Computed values

Compound  Space group  System  Theory  Result  lab value
MnAgNaTe$_{2}$  Cm  under an applied pressure of 1.5 GPa  OFR2  maximum local spin moment 4.229 μB  -
AuRuMn$_{2}$Mg$_{2}$  P6$_{2}$22  -  DFT (PBE)  maximum local spin moment 3.810 μB  -
PbMoF6  P312  -  HSE06 hybrid DFT  maximum local spin moment 1.729 μB  -
FeAsO$_{4}$ (ferric arsenate)  C2  -  HSE06 hybrid DFT  maximum local spin moment 4.165 μB  FeAsO4 (P21/c): ordered moment = 4.01 μB (for Fe, 4.2 K, time-of-flight neutron powder diffraction)
Rb3ErV2O8  P-3m1  on the lattice of K3ErV2O8  HSE06 hybrid DFT  maximum local spin moment 2.956 μB  -
Al$_{2}$GaFe$_{3}$  P4/mmm  -  MS-PBEl  maximum local spin moment 0.888 μB  -
VBa$_{2}$O$_{3}$  C2/m  at the lattice parameters of Sr$_{2}$VO$_{3}$  r2SCAN meta-GGA  maximum local spin moment 1.974 μB  -
MnTiF$_{6}$ (manganese hexafluorotitanate)  Fm$\bar{3}$m  -  RS-DDH  maximum local spin moment 4.655 μB  -
CoLiRbSe$_{2}$  I$\bar{4}$m2  at the lattice parameters of RbLiCdSe$_{2}$  HSE06 hybrid DFT  maximum local spin moment 2.599 μB  -
β-oxygen  R$\bar{3}$m  ε$_{biax}$ = -1% in the (0001) plane  r2SCAN+D3(BJ)  maximum local spin moment 0.660 μB; elastic strain energy 0.104 meV/atom; average in-plane normal stress (+ tensile, − compressive) -0.096 GPa  -
beta-cobalt tetraborate  -  spins antiparallel between neighbouring (001) planes  MS-B86bl  maximum local spin moment 2.707 μB  -
GaCoCu$_{2}$Se$_{4}$  I$\bar{4}$2m  -  HSE06 hybrid DFT  maximum local spin moment 2.352 μB  -